At the HSE06 hybrid DFT level, monoclinic PdPt₄ (space group No. 12) shows a mean density of states in a window of roughly ±0.2 eV centred on EF of 1.245 states/eV per atom.
According to rev-vdW-DF2, monoclinic Ti₂MoSiGe₅ (space group No. 5) (remark: doubtful: it includes the strain energy of another functional's geometry) has an E_form of -0.28 eV atom⁻¹.
At the GW (G₀W₀@r²SCAN) level, tetragonal mercurous iodide (HgI) (space group No. 139) (-3% (001) biaxial strain) shows a theoretical direct gap Eg,dir of 2.982 eV.
At the DFT-LDA level, cubic ZnTi₂O₄ (space group No. 227) shows a theoretical energy band gap of 0.00 eV.
According to PBEsol+DMFT, Ni3In (space group Pm-3m) (+5.4% shear strain between [110] and [001]) has a largest persistent d-electron local moment in the paramagnet of 0.199 μ_B, a largest instantaneous d-shell magnetic moment of 0.999 μ_B and an effective mass enhancement of 1.887.
According to PBEsol+D3(BJ), monoclinic AgSnBi₂Te₄ (space group No. 10) (under an applied pressure of 2 GPa) (remark: doubtful) has a mean density of states in a window of roughly ±0.2 eV centred on EF of 0.565 states/eV per atom.
At the PET-OMAD-S (machine-learned potential) level, rhombohedral KTlCa₂Br₆ (space group No. 146) (remark: without LO-TO splitting) shows a top zone-centre optical mode of 197 cm-1.
At the DFT (PBEsol) level, MnAu4Zn3 (space group I4/mmm) shows a net magnetic moment μ of 0.49 μ_B/atom.
At the MGGAC level, tetragonal Y₂Co₅P₂ (space group No. 123) shows a net magnetic moment μ of 0.14 μ_B/atom.
At the HSE06 hybrid DFT level, FeBi2F8 (space group C2/m) shows an E_form of -2.48 eV atom⁻¹.
According to DFT (PBEsol), tetragonal Pd₅Sn₂ (space group No. 123) has a lowest ω_opt(Γ) (< 0 if imaginary) of 93.89 cm-1.
According to vdW-DF3-opt1, Hg2Sn2SeTe3 (space group C2/m) (remark: doubtful: it includes the strain energy of another functional's geometry) has an E_form of -0.20 eV atom⁻¹.
According to r2SCAN meta-GGA, monoclinic TaNbN (space group No. 8) (+0.75% (001) biaxial strain) has an a-axis lattice constant of 5.339 Å, a b of 9.250 Å, a c lattice constant of 4.926 Å, a density of 11.79 g/cm^3, an average nearest-neighbor distance ⟨dNN⟩ of 2.158 Å and a distance from tantalum to the closest atom in its first coordination shell of 2.145 Å.
According to SevenNet-0 (machine-learned potential), monoclinic CuAgSi₄As₆ (space group No. 8) has a G_VRH of 14.72 GPa, an E_VRH of 40.89 GPa, a νH of 0.389, a longitudinal sound velocity vl (polycrystalline) of 4.194 km s⁻¹, a transverse elastic wave velocity in the polycrystal of 1.787 km s⁻¹ and a Debye temperature from elastic constants of 214.6 K.
According to r²SCAN+rVV10, HfZrPtSe6 (space group Cm) has a theoretical direct gap Eg,dir of 0.937 eV.
In the lab, SO3 (Pna21) shows a volume of 14.34 Å³/atom (diffraction). According to DFT (PBEsol), hexagonal sulfur trioxide (SO₃) (space group No. 182) has a volume per atom of 7.5 Å³ per atom.
In the lab, unstrained BaGe7P12 (R-3) shows a band gap of 1.6 eV (powder, diffuse reflectance). At the SCAN level, BaGe7P12 (space group R-3) (-1% biaxial strain in the (0001) plane) shows a theoretical energy band gap of 1.28 eV.
At the rev-vdW-DF2 level, orthorhombic W₃MoSe₆Te₂ (space group No. 25) shows an E_form of -0.44 eV atom⁻¹.
According to r2SCAN meta-GGA, monoclinic Co₂PdPt₂ (space group No. 12) (lattice parameters set to Co₂PdNi₂ values) has a net magnetic moment μ of 0.97 μ_B/atom.
At the HSEsol+SOC level, tetragonal SrAu₂Ga₂ (space group No. 129) shows a volume per atom of 20.7 Å³ per atom.
According to DFT (PBEsol), cubic RhCu₇ (space group No. 225) ((001) plane strained biaxially by +2%, remaining dimensions unchanged) has a mean density of states in a window of roughly ±0.2 eV centred on EF of 0.469 states/eV per atom, a total energy per atom referenced to zero strain of 9.667 meV per atom and an average in-plane stress (σxx + σyy)/2 (tensile > 0) of 6.733 GPa.
At the PET-OMat-S+D3(BJ) (machine-learned potential) level, trigonal Cd₃Hg₂ZnTe₆ (space group No. 156) ((0001) plane strained biaxially by +2.4%, remaining dimensions unchanged) shows a total energy per atom referenced to zero strain of 10.44 meV per atom and an average in-plane stress (σxx + σyy)/2 (tensile > 0) of 1.965 GPa.
At the r2SCAN meta-GGA level, tetragonal AgCu₂Al (space group No. 123) shows a density of 7.965 g/cm^3, an average nearest-neighbor distance ⟨dNN⟩ of 2.650 Å, an a-axis lattice constant of 3.903 Å, a c lattice constant of 3.584 Å and a mean distance d_avg of the 12 nearest atoms from the Ag site of 2.686 Å.
According to r2SCAN meta-GGA, triclinic C₆H₂Ga₂Cl₂O₄ (space group No. 2) (remark: doubtful: it includes the strain energy of another functional's geometry) has an E_form of -0.73 eV atom⁻¹.